Computed values

According to SevenNet-0 (machine-learned potential), Pb$_3$ZrTi$_2$O$_9$ (Cmm2) has a polycrystalline shear modulus in the Voigt-Reuss-Hill approximation of 33.93 GPa, an E$_{VRH}$ of 86.46 GPa, a Hill-averaged Poisson ratio of 0.274, a longitudinal wave speed c$_L$ in a polycrystal of 3.833 km s⁻¹, a transverse elastic wave velocity in the polycrystal of 2.139 km s⁻¹ and a θ$_D$ from the mean sound velocity of 292.6 K.
According to PET-MAD-S 1.6 (machine-learned potential), KTiPBr$_2$ (P$\bar{6}$m2) has a polycrystalline shear modulus in the Voigt-Reuss-Hill approximation of 12.88 GPa, an E$_{VRH}$ of 34.99 GPa, an elastic constant C$_{11}$ of 60.23 GPa, an elastic constant C$_{12}$ of 52.39 GPa, an elastic constant C$_{13}$ of 17.27 GPa and an elastic constant C$_{33}$ of 78.40 GPa.
According to DFT-LDA, CuAu-ordered InGaP2 (P-4m2) has a polycrystalline shear modulus in the Voigt-Reuss-Hill approximation of 41.94 GPa, an E$_{VRH}$ of 107.4 GPa, an elastic constant C$_{11}$ of 144.9 GPa, an elastic constant C$_{12}$ of 35.53 GPa and an elastic constant C$_{13}$ of 62.57 GPa.
At the PET-OMAD-S (machine-learned potential) level, ordered WGe$_{0.5}$Si$_{1.5}$ (Cmmm) shows a polycrystalline shear modulus in the Voigt-Reuss-Hill approximation of 161.0 GPa and an E$_{VRH}$ of 384.1 GPa.
At the PET-OMat-S (machine-learned potential) level, CoFe (Pm-3m) shows a polycrystalline shear modulus in the Voigt-Reuss-Hill approximation of 78.63 GPa, an E$_{VRH}$ of 205.7 GPa, an elastic constant C$_{11}$ of 232.4 GPa, an elastic constant C$_{12}$ of 151.6 GPa, an elastic constant C$_{44}$ of 122.5 GPa and a Hill-averaged Poisson ratio of 0.308.
According to DFT (PBE), ordered Sc$_{0.5}$In$_{0.5}$N (P4/mmm) has a polycrystalline shear modulus in the Voigt-Reuss-Hill approximation of 111.7 GPa, an E$_{VRH}$ of 277.0 GPa, an elastic constant C$_{11}$ of 355.3 GPa, an elastic constant C$_{12}$ of 66.52 GPa and an elastic constant C$_{13}$ of 120.4 GPa.
According to DFT (PBE), CsKAu2 (P4/mmm) has a polycrystalline shear modulus in the Voigt-Reuss-Hill approximation of 6.50 GPa, an E$_{VRH}$ of 16.66 GPa, an elastic constant C$_{11}$ of 22.00 GPa, an elastic constant C$_{12}$ of 7.12 GPa and an elastic constant C$_{13}$ of 9.83 GPa.
According to MACE-MPA-0 (machine-learned potential), MgLi$_2$P (Pnma) has a polycrystalline shear modulus in the Voigt-Reuss-Hill approximation of 25.41 GPa, an E$_{VRH}$ of 62.82 GPa, a maximum zone-centre phonon frequency ω$_{max}$ of the modelled cell of 425.1 cm⁻¹, a Hill-averaged Poisson ratio of 0.236, a longitudinal wave speed c$_L$ in a polycrystal of 6.504 km s⁻¹ and a transverse elastic wave velocity in the polycrystal of 3.822 km s⁻¹.
According to PET-OMat-S (machine-learned potential), CrSi2 (I4/mmm) has a polycrystalline shear modulus in the Voigt-Reuss-Hill approximation of 161.6 GPa, an E$_{VRH}$ of 380.4 GPa, a relative energy E$_{rel}$ (reference: P6422 structure) of -29.96 meV atom⁻¹, a Hill-averaged Poisson ratio of 0.177, a longitudinal wave speed c$_L$ in a polycrystal of 9.072 km s⁻¹ and a transverse elastic wave velocity in the polycrystal of 5.683 km s⁻¹. In experiments on CrSi2 (P6222), the shear modulus is 153.3 GPa (single crystal), the Young's modulus is 354.6 GPa and the Poisson's ratio is 0.16 (single crystal).
According to PET-OMat-S (machine-learned potential), wurtzite MgO (P6$_3$mc) (lattice fixed to that of ZnO) has a polycrystalline shear modulus in the Voigt-Reuss-Hill approximation of 55.14 GPa, an E$_{VRH}$ of 141.1 GPa, an elastic constant C$_{11}$ of 189.1 GPa, an elastic constant C$_{12}$ of 77.71 GPa, an elastic constant C$_{13}$ of 66.21 GPa and an elastic constant C$_{33}$ of 166.6 GPa. Experimentally, MgO (Fm-3m) has a Young's modulus of 310 GPa (at room temperature, on a single crystal). Experimentally, unstrained MgO (Fm-3m) has a shear modulus of 128 GPa.
According to MACE-MPA-0 (machine-learned potential), Hf$_6$AlSiC$_4$ (P$\bar{6}$m2) has a polycrystalline shear modulus in the Voigt-Reuss-Hill approximation of 122.5 GPa, an E$_{VRH}$ of 301.8 GPa, an elastic constant C$_{11}$ of 351.7 GPa, an elastic constant C$_{12}$ of 104.6 GPa, an elastic constant C$_{13}$ of 108.6 GPa and an elastic constant C$_{33}$ of 339.9 GPa.
At the MACE-MPA-0 (machine-learned potential) level, MnZn (Pm$\bar{3}$m) shows a polycrystalline shear modulus in the Voigt-Reuss-Hill approximation of 34.15 GPa, an E$_{VRH}$ of 92.28 GPa, an elastic constant C$_{11}$ of 104.7 GPa, an elastic constant C$_{12}$ of 102.4 GPa, an elastic constant C$_{44}$ of 108.4 GPa and a Hill-averaged Poisson ratio of 0.351.
According to PET-OMat-S (machine-learned potential), Mn$_3$Ru$_3$Ge$_2$ (Amm2) has a polycrystalline shear modulus in the Voigt-Reuss-Hill approximation of 56.86 GPa, an E$_{VRH}$ of 151.3 GPa, a Hill-averaged Poisson ratio of 0.330, a longitudinal wave speed c$_L$ in a polycrystal of 4.890 km s⁻¹, a transverse elastic wave velocity in the polycrystal of 2.461 km s⁻¹ and a θ$_D$ from the mean sound velocity of 344.5 K.
At the DFT (PBEsol) level, Ga3AlAs4 (P-4m2) shows a polycrystalline shear modulus in the Voigt-Reuss-Hill approximation of 42.32 GPa, an E$_{VRH}$ of 105.7 GPa, a Hill-averaged Poisson ratio of 0.249, a Vickers hardness (empirical model) of 6.391 GPa and a longitudinal wave speed c$_L$ in a polycrystal of 5.086 km s⁻¹.
At the PET-OMat-S (machine-learned potential) level, AlBNP (P3m1) shows a polycrystalline shear modulus in the Voigt-Reuss-Hill approximation of 102.6 GPa, an E$_{VRH}$ of 252.1 GPa, an elastic constant C$_{11}$ of 333.6 GPa, an elastic constant C$_{12}$ of 71.11 GPa, an elastic constant C$_{13}$ of 50.02 GPa and an elastic constant C$_{33}$ of 383.1 GPa.
At the PET-MAD-S 1.6 (machine-learned potential) level, TaNb$_2$CN$_2$ (P$\bar{6}$m2) shows a polycrystalline shear modulus in the Voigt-Reuss-Hill approximation of 196.8 GPa, an E$_{VRH}$ of 473.7 GPa, an elastic constant C$_{11}$ of 525.5 GPa, an elastic constant C$_{12}$ of 141.3 GPa, an elastic constant C$_{13}$ of 90.59 GPa and an elastic constant C$_{33}$ of 713.9 GPa.
According to PET-OMat-S (machine-learned potential), Ta$_2$NbC$_3$ (C2/c) has a polycrystalline shear modulus in the Voigt-Reuss-Hill approximation of 173.0 GPa, an E$_{VRH}$ of 436.6 GPa, a maximum zone-centre phonon frequency ω$_{max}$ of the modelled cell of 652.3 cm⁻¹, an energy relative to the Immm ordering of 0.041 meV atom⁻¹, a Hill-averaged Poisson ratio of 0.262 and a longitudinal wave speed c$_L$ in a polycrystal of 6.680 km s⁻¹.
According to DFT-LDA, ZrSSe (P3m1) has a polycrystalline shear modulus in the Voigt-Reuss-Hill approximation of 27.44 GPa, an E$_{VRH}$ of 66.71 GPa, an elastic constant C$_{11}$ of 128.0 GPa, an elastic constant C$_{12}$ of 26.82 GPa and an elastic constant C$_{13}$ of 9.18 GPa.
At the rigid-ion Morse (force field) level, Mg$_4$ZrSiO$_8$ (C2/m) shows a polycrystalline shear modulus in the Voigt-Reuss-Hill approximation of 62.50 GPa, an E$_{VRH}$ of 163.9 GPa, a Hill-averaged Poisson ratio of 0.311, a longitudinal wave speed c$_L$ in a polycrystal of 7.873 km s⁻¹, a transverse elastic wave velocity in the polycrystal of 4.123 km s⁻¹ and a θ$_D$ from the mean sound velocity of 615.3 K.
At the MACE-MPA-0 (machine-learned potential) level, Ga4AlIn3As8 (R3m) shows a polycrystalline shear modulus in the Voigt-Reuss-Hill approximation of 24.65 GPa, an E$_{VRH}$ of 64.57 GPa, an elastic constant C$_{11}$ of 96.90 GPa, an elastic constant C$_{12}$ of 39.17 GPa, an elastic constant C$_{13}$ of 31.75 GPa and an elastic constant C$_{33}$ of 110.6 GPa.
According to MACE-MPA-0 (machine-learned potential), VMoN$_2$ (Pmm2) has a polycrystalline shear modulus in the Voigt-Reuss-Hill approximation of 146.8 GPa and an E$_{VRH}$ of 384.7 GPa.
According to DFT (PBEsol), Cd3SSe2 (Immm) has a polycrystalline shear modulus in the Voigt-Reuss-Hill approximation of 33.46 GPa, an E$_{VRH}$ of 87.35 GPa, a Hill-averaged Poisson ratio of 0.305, a longitudinal wave speed c$_L$ in a polycrystal of 4.184 km s⁻¹, a transverse elastic wave velocity in the polycrystal of 2.215 km s⁻¹ and a θ$_D$ from the mean sound velocity of 265.5 K.
According to SevenNet-l3i5 (machine-learned potential), Sn3Pb3Si2 (P3m1) has a polycrystalline shear modulus in the Voigt-Reuss-Hill approximation of 8.78 GPa, an E$_{VRH}$ of 24.55 GPa, an elastic constant C$_{11}$ of 50.56 GPa, an elastic constant C$_{12}$ of 33.34 GPa, an elastic constant C$_{13}$ of 33.35 GPa and an elastic constant C$_{33}$ of 63.25 GPa.
At the GFN1-xTB (tight binding) level, Ge3C (P3m1) shows a polycrystalline shear modulus in the Voigt-Reuss-Hill approximation of 36.37 GPa, an E$_{VRH}$ of 96.71 GPa, an elastic constant C$_{11}$ of 135.9 GPa, an elastic constant C$_{12}$ of 76.87 GPa, an elastic constant C$_{13}$ of 58.60 GPa and an elastic constant C$_{33}$ of 195.9 GPa.